[RS-DDH] InS [#58]: calculated minimum direct band gap = 2.491 eV [experiment: smallest direct gap 2.45 eV (single crystal, 290 K, electroreflectance)]
[r2SCAN] ordered Mg0.5Cd0.5Te [#160], -3% uniaxial strain along [0001], other dimensions held: calculated minimum direct band gap = 1.854 eV
[HSE06] ordered Mg0.5Cd0.25Hg0.25Se [#6]: calculated minimum direct band gap = 1.751 eV
[WC] ordered In0.25Ga0.25Al0.5N [#166]: calculated minimum direct band gap = 2.389 eV
[vdW-DF2] MgAcSnBr [#166]: calculated minimum direct band gap = 0.976 eV
[vdW-DF3-opt2] Cd2AsI [I-42d], at 1 GPa: calculated minimum direct band gap = 0.502 eV
[RS-DDH+SOC] ordered Cd0.2Zn0.8Se0.4Te0.6 [#160]: calculated minimum direct band gap = 1.207 eV
[rev-vdW-DF2] SnO2 [Pbca], +1% biaxial strain in the (001) plane: calculated minimum direct band gap = 0.786 eV [experiment: unstrained SnO2 (rutile, P42/mnm): band gap 3.7 eV (0 K)]
[HSE06] Be2GeTiP4 [I-4], on the lattice of Be2GeSiP4: calculated minimum direct band gap = 1.935 eV
[DSH+SOC] SrI2 [#166]: calculated minimum direct band gap = 6.089 eV
[HSE06] BaZrN2 [#129]: calculated minimum direct band gap = 2.048 eV [experiment: smallest direct gap 1.99 eV (298 K, diffuse reflectance)]
[M06-SX] Sr2In2O5 [#12]: calculated minimum direct band gap = 3.773 eV
[HSE06] In2AlN3 [#156], -0.5% uniaxial strain along [0001]: calculated minimum direct band gap = 1.397 eV
[DD-PBE0] CaAl2S4 [#166], +4.5% shear strain between [1-100] and [0001]: calculated minimum direct band gap = 3.276 eV [experiment: unstrained CaAl2S4 (Fddd): band gap 4.83 eV (single crystal, 13 K, optical absorption)]
[HSE06] K3Na6As2P [#71], -3% biaxial strain in the (010) plane: calculated minimum direct band gap = 1.452 eV, energy difference ΔE with respect to the unstrained lattice = 6.498 meV/atom, average in-plane normal stress (+ tensile, − compressive) = -1.481 GPa
[HSE06] NaInO2 [#122] (remark: doubtful: it relaxed to a cell whose proportions differ from the given one's by over 8%): calculated minimum direct band gap = 3.053 eV [experiment: NaInO2 (R-3m): optical gap 3.85 eV (from a Tauc plot, at an unstated temperature, by diffuse reflectance, on a powder)]